compound & space group & theory & result & experiment \\
\hline
KYbSiS$_{4}$ & P2$_{1}$ & PBE0 & μ$_{spin}$(Yb) 0.96 Bohr magnetons & - \\
spinel Yb$_{2}$CdS$_{4}$ & - & RPBE & μ$_{spin}$(Yb) 0.49 Bohr magnetons & - \\
YbAgGe & P$\bar{6}$2m & r2SCAN+D3 & μ$_{spin}$(Yb) 0.37 Bohr magnetons & ordered moment = 1.62 μB (for Yb, neutron diffraction) \\
orthoferrite YbFeO3 & Pnma & r2SCAN+D4 & μ$_{spin}$(Yb) 0.90 Bohr magnetons; μ$_{spin}$(Fe) 3.76 Bohr magnetons & - \\
ytterbium orthovanadate & I4$_{1}$/amd & vdW-DF-cx & μ$_{spin}$(Yb) 0.82 Bohr magnetons & - \\
ytterbium titanate & Fd$\bar{3}$m & HSE06 & μ$_{spin}$(Yb) 0.97 Bohr magnetons & ordered moment = 0.95 μB (for Yb, at 0.06 K, by neutron diffraction, on a powder) \\